Calculated properties

We ran DFT (PBEsol) on osbornite (titanium nitride) and found that its V/N is 9.3 Å^3/atom. When it is measured, the volume is 9.51 Å³/atom (diffraction).

We ran SevenNet-l3i5+D3(BJ) (machine-learned potential) on monoclinic TiSi$_3$O$_8$ in C2, monoclinic and found that its V/N is 16.5 Å^3/atom.

We ran PET-OMat-S (machine-learned potential) on trigonal ordered Cd$_{0.5}$Hg$_{0.5}$Te in P3m1, trigonal and found that its V/N is 36.7 Å^3/atom.

When GeTe in F-43m is calculated with PET-OMAD-S (machine-learned potential), the V/N is 36.1 Å^3/atom. In experiments on GeTe (Fm-3m), the volume is 27.16 Å³/atom (diffraction).

When tetragonal Mn$_2$FeCo in P4/mmm, tetragonal (-2% [001] uniaxial strain) is calculated with MEAM (force field), the V/N is 11.6 Å^3/atom.

When hexagonal niobium diselenide in P6$_3$/mmc, hexagonal (under 2 GPa) is calculated with GFN1-xTB (tight binding), the V/N is 17.0 Å^3/atom. When NbSe2 (P63/mmc) at ambient pressure is measured, the volume is 21.44 Å³/atom (diffraction).

When cubic ordered Zn$_{0.25}$Cd$_{0.75}$O in P$\bar{4}$3m, cubic (+2.25% [001] uniaxial strain) is calculated with DFT (PBE), the V/N is 15.8 Å^3/atom.

When monoclinic Cu$_2$ZnSnSSe$_3$ in Cm, monoclinic (under biaxial strain of +3% in the (001) plane) is calculated with r2SCAN meta-GGA, the V/N is 22.7 Å^3/atom.

When hexagonal Hf$_3$Sn$_3$N$_8$ in P$\bar{6}$, hexagonal (under 10 GPa) is calculated with DFT (PBE), the V/N is 15.4 Å^3/atom.

When In2PAs in P-4m2 (+2% uniaxial strain along [100]) is calculated with MACE-MPA-0 (machine-learned potential), the V/N is 28.3 Å^3/atom.

We ran DFT (PBE) on monoclinic MnCoSb$_2$As$_2$ in Pm, monoclinic (under 16 GPa) and found that its V/N is 16.2 Å^3/atom.

When trigonal LiSbO$_2$ in P3m1, trigonal (under 4 GPa) is calculated with DFT-LDA (remark: doubtful), the V/N is 13.7 Å^3/atom.